Computed values

Within DFT (r2SCAN), AgCNi3 (Pm-3m) (on the lattice of MgCNi3) is found to have a density of states within about 0.2 eV of the Fermi energy of 0.589 states/eV per atom, a spin polarization P close to the Fermi level of 30.32 % and a largest on-site spin moment of 0.267 Bohr magnetons.

LiPdGa2 (Fm-3m) was studied in DFT-LDA, where its K_0 equals 104 GPa.

CaAl2Si2 (P-3m1) was studied in PET-OMAD-S (machine-learned potential), where its K_0 equals 59 GPa.

Within DFT (PBE), nickeline (nickel arsenide) is found to have a cell volume per atom of 14.5 Å³/atom. Experimentally, it has a volume of 14.07 Å³/atom (diffraction).

Within DFT (PBEsol), YLiGe (P63mc) is found to have a cell volume per atom of 19.4 Å³/atom.

Within DFT (PBEsol), MoAl2 (P6/mmm) (remark: without LO-TO splitting) is found to have an ω_max(Γ) of 419 cm⁻¹.

fluorite-type CoSi2 (Fm-3m) was studied in GFN1-xTB (tight binding) (remark: without LO-TO splitting), where its ω_max(Γ) equals 336 cm⁻¹.

half-Heusler LiCdAs was studied in r2SCAN+rVV10, where its m_e* equals 0.04 m₀.